Computed values

When rhombohedral Co3NiSi8 (R-3m) (uniaxial [1-100] strain of -3%) is calculated with DFT-PBE, the mean lateral strain ε_lat is 0.988 %.
When α-Si3N4 (P31c) (-1.5% uniaxial strain along [0001]) is calculated with GFN1-xTB (tight binding), the atomic volume is 11.4 Å³/atom. Experiment gives unstrained Si3N4 (P31c) a volume of 10.49 Å³/atom (diffraction).
When t-HfO2 (20 GPa) is calculated with DFT-PBEsol, the atomic volume is 10.1 Å³/atom. As measured, HfO2 (P21/c) at ambient pressure has a volume of 11.53 Å³/atom (diffraction).
We ran DFT-PBE on an isolated sheet of MoO3 and found that its ionization potential (IP) is 8.49 eV.
We ran MACE-MPA-0 (machine-learned potential) on TaNb3P4 (P1) (P1 order with 44% unlike pairs) and found that its ΔHf is -0.95 eV atom⁻¹.
When monoclinic Sc2In3AlN6 (Pm) (uniaxial [100] strain of +2%) is calculated with DFT-r2SCAN (remark: doubtful), the orientationally averaged effective hole mass (harmonic average) is 0.549 m0.
We ran DFT-PBEsol on rhombohedral Ga4NP2As (R3m) and found that its calculated energy band gap is 0.00 eV.
When monoclinic LaScO3 (C2/m) (9 GPa) is calculated with DFT-PBE, the calculated energy band gap is 3.72 eV. Experiment gives LaScO3 (Pnma) at ambient pressure a band gap of 6.0 eV (onset of optical conductivity).
We ran r2SCAN+rVV10 on orthorhombic RhCo2Ni (Pmm2) (remark: doubtful: it includes the strain energy of another functional's geometry) and found that its ΔHf is 0.00 eV atom⁻¹.
We ran revPBE on WGeSi (I4mm) (remark: doubtful: it includes the strain energy of another functional's geometry) and found that its ΔHf is -0.03 eV atom⁻¹.
We ran PBE+D4 on HgTe (F-43m) (remark: without LO-TO splitting) and found that its highest phonon wavenumber at q = 0 (without LO–TO splitting) is 108 cm-1. When HgTe (zinc blende, F-43m) is measured, the highest zone-centre phonon is 116 cm⁻¹ (film, 1.5 K, resonant Raman scattering).
We ran DFT-HSE06 on Al3PAsSb (Imm2) (on the lattice of Ga3PAsSb) and found that its calculated energy band gap is 1.68 eV.
When wurtzite AlN (P63mc) (under +2.25% shear between [1-100] and [0001]) is calculated with rSCAN, the calculated energy band gap is 4.64 eV. When unstrained AlN (wurtzite, P63mc) is measured, the band gap is 6.1 eV (0 K).
We ran LDA (VWN) on trigonal HfTi4Se10 (P-3m1) (3 GPa) and found that its density of states within about 0.4 eV of the Fermi energy is 0.316 states/eV per atom.
We ran DFT-PBEsol on rhombohedral Ni3SeO6 (R3) ((10-10) plane strained biaxially by -0.5%) (remark: not the ground state) and found that its maximum local spin moment is 1.541 μ_B, its strain energy per atom is 0.487 meV/atom and its mean in-plane stress (negative in compression) is -1.560 GPa.
When monoclinic Y2TaNbO8 (C2) (uniaxial [010] strain of -1.5%) is calculated with DFT-PBE, the atomic volume is 12.4 Å³/atom.